DFT results

When InCuPt2 [Fm-3m] is calculated with PET-MAD-S 1.6 (machine-learned potential), the lowest zone-center optical phonon frequency (negative if imaginary) is 91.48 cm⁻¹. When LaOsH6 [R-3m] is calculated with DFT-PBEsol, the computed band gap is 0.00 eV. We ran DFT-HSE06 on SrCuSeF [P4/nmm] (+2% uniaxial strain along [110]) and found that its cell volume per atom is 18.5 A^3/atom. When unstrained SrCuSeF (P4/nmm) is measured, the volume is 18.25 Å³/atom (diffraction). We ran BEEF-vdW on CdMgSTe [R3m] and found that its computed band gap is 0.79 eV.